C4H7O2N (P21): calculated and measured properties

### Volume
| source | value | notes |
|---|---|---|
| experiment | 8.71 Å³/atom | 295 K, diffraction |
| r²SCAN+rVV10 | 8.14 Å³/atom | calculated |